Computed values

- TiBiFe2O6 in R3, at 6 GPa: PET-OMat-S (machine-learned potential) V/N 11.7 Å³/atom
- MnS in R-3m: LDA V/N 15.3 Å³/atom [experiment: MnS (F-43m): volume = 21.95 Å³/atom (diffraction)]